Computed values

According to PET-OMat-S (machine-learned potential), NiSb2Zn (space group P-3m1, trigonal) has a lowest optical phonon at the zone centre (negative if imaginary) of 97.27 cm⁻¹.
According to GGA-PBEsol, CoCuNi (space group Imm2, orthorhombic) (sheared by +2.4% between the [010] and [100] axes) has a density of states within about 0.2 eV of the Fermi level of 1.185 states/eV per atom, a mean Fermi velocity of 2.302 10⁵ m/s, a spin polarisation near the Fermi level of -74.13 %, a largest spin moment on one atom of 1.645 μB, an energy relative to the unstrained cell of 2.517 meV/atom and a shear stress of 3.159 GPa.
According to LDA, IrMoO9W (space group P4mm, tetragonal) has a density of states within about 0.4 eV of the Fermi level of 0.315 states/eV per atom.
According to GGA-PBE, ordered In0.5Ga0.5N (space group P3m1, trigonal) has a volume of 13.8 Å³/atom.
At the r2SCAN+rVV10 level, Sn2Si6C7Ge (space group P3m1) (+1.6% biaxial strain in the (0001) plane) shows a density of states within about 0.4 eV of the Fermi level of 0.086 states/eV per atom.
According to LDA, NiPd (space group R-3m, rhombohedral) (remark: doubtful: the k-mesh, or the interpolation on it, may be too coarse) has an energy relative to the P4/mmm structure of 36.78 meV/atom.
According to GGA-PBEsol, AlB4Fe4In (space group Cmmm, orthorhombic) (remark: not the ground state) has a volume of 9.6 Å³/atom.
At the GGA-PBE level, a freestanding sheet of indium monoselenide (in-plane uniaxial ε = +0.8%, ⊥ shortest lattice translation) shows an energy relative to the unstrained cell of 0.322 meV/atom and a uniaxial stress, positive in tension of 0.358 N/m.
At the GGA-PBE level, a freestanding sheet of CrNbTe4 shows a mean distance to the nearest neighbour of 2.729 Å, a height between the outermost atoms of 3.584 Å, a lattice constant a of 3.691 Å, a lattice constant b of 6.330 Å and a mean distance from the Te site to its 3 nearest neighbours of 2.759 Å.
At the PET-OMat-S (machine-learned potential) level, Co2NiRuSi8 (space group Cm, monoclinic) shows a shear modulus (Hill average) of 39.33 GPa, a Young's modulus (Hill average) of 108.8 GPa, a Poisson's ratio (Hill average) of 0.383, a longitudinal speed of sound in a polycrystal of 6.366 km/s, a transverse speed of sound in a polycrystal of 2.774 km/s and an elastic Debye temperature of 390.8 K.
At the GFN1-xTB (tight binding) level, a freestanding sheet of Pt3S2Se3Te (isotropic in-plane strain of -1%) shows an energy relative to the unstrained cell of 1.615 meV/atom and a mean in-plane stress, positive in tension of -0.656 N/m.
At the GGA-PBEsol level, CoFe (space group Pmm2, orthorhombic) shows a computed band gap of 0.00 eV. When CoFe (phase not stated) is measured, the band gap is 0 eV (metallic, no gap).
According to GGA-PBE, Pd3Rb2Te4 (space group Fddd, orthorhombic) has a longest distance from Te to its first shell of neighbours of 2.655 Å.
According to WC, body-centered cubic sodium (at p = 2 GPa) has a density of states within about 0.2 eV of the Fermi level of 0.420 states/eV per atom, a mean Fermi velocity of 11.06 10⁵ m/s, a Drude plasma energy (mean over directions) of 6.483 eV and a resistivity times mean free path, ρλ (mean over directions) of 12.53 10⁻¹⁶ Ω m². When Na (Im-3m) at ambient pressure is measured, the plasma energy is 5.91 eV (from optical plasma edge, core polarisation neglected).
At the AM05 level, CoNbRu (space group Imma, orthorhombic) (under biaxial strain of +2% in the (100) plane) shows a density of states within about 0.2 eV of the Fermi level of 1.421 states/eV per atom.
At the LDA level, 4H-copper shows a volume of 10.9 Å³/atom. Measurements on Cu (Fm-3m) find a volume of 11.50 Å³/atom (diffraction).